## Pt5CdP (P4/mmm), substitutional Al impurity at the Cd site, 1 out of 4
optB88-vdW results
average DOS within approximately ±0.4 eV of the Fermi level: 0.387 states/eV per atom

## Y2ZrRh3(10-10) surface (P-3m1), thickness t = 8.2 Å
r2SCAN+SOC results
average DOS within approximately ±0.2 eV of the Fermi level: 0.500 states/eV per atom

## Au2Cu3Zn3 (Pmmm), substitutional Ni impurity at the Cu site (next to 4 Au, 4 Cu and 4 Zn), 1 out of 12
DFT-PBEsol results
energy of substitution: 0.03 eV

## V3Co2Ga2 (R-3m), Ta substituting for V (next to 4 Co, 6 Ga and 4 V), 1 in 12
PBEsol+DMFT results
long-time d-shell moment in the paramagnet (maximum over sites): 0.504 Bohr magnetons
maximum equal-time d-shell moment: 1.907 Bohr magnetons

## CaY2Cu (P4/mmm), (110) surface, 9.9 Å film
PET-OMAD-S (machine-learned potential) results
γ_surf: 0.75 J m⁻²

## YSc2O4 (Cmcm), neutral Sc-on-Y antisite, 42-atom supercell, referenced to the pure elements
MACE-MPA-0 (machine-learned potential) results
energy of formation: 0.23 eV

## antiperovskite Ca3SnO (Pm-3m)
DFT (r2SCAN) results
cell volume per atom: 22.5 Å³/atom
lab value: volume 22.59 Å³/atom (diffraction)

## La2Sb(001) surface (Pnma), thickness t = 10.5 Å
HSE12 results
average DOS within approximately ±0.2 eV of the Fermi level: 0.783 states/eV per atom

## AuCuIn(001) surface (I4/mmm), thickness t = 13.6 Å
rMS-RPBEl results
WF: 4.15 eV

## Ta6W5Al (C2/m), neutral Ta-site vacancy (next to 1 Al, 6 Ta and 7 W), 24-atom supercell, referenced to the pure elements
hybrid DFT (HSE06) results
remark: doubtful: it includes the strain energy of another functional's geometry
energy of formation: 5.32 eV

## CaTi4O8 (R-3m), neutral O vacancy (site 2 of 2), 26-atom cell, from the pure elements
DFT (r2SCAN) results
energy of formation: 6.08 eV

## Ti6VSb2 (P-62m), neutral Ti-site vacancy (13-fold site), 27-atom supercell
HSE12 results
average DOS within approximately ±0.4 eV of the Fermi level: 0.548 states/eV per atom

## CoPt9Sn2 (P4/mmm), neutral Pt-on-Sn antisite, 24-atom supercell
DFT (r2SCAN) results
remark: not the ground state
average DOS within approximately ±0.4 eV of the Fermi level: 0.798 states/eV per atom
spin polarization near EF: -3.36 %
maximum spin magnetic moment on a single atom: 2.424 Bohr magnetons

## Ir3Rh(100) surface (I4/mmm), thickness t = 3.8 Å
HISS results
calculated band gap Eg: 0.00 eV

## ZrV2B2 (I4/mmm), substitutional Nb impurity at the vanadium site, 1 out of 10
r2SCAN+SOC results
average DOS within approximately ±0.4 eV of the Fermi level: 0.486 states/eV per atom

## MgCdI4 (R-3m), In substituting for Cd, 1 in 4
DSH results
remark: doubtful
calculated maximum gap around the Fermi energy: 1.587 eV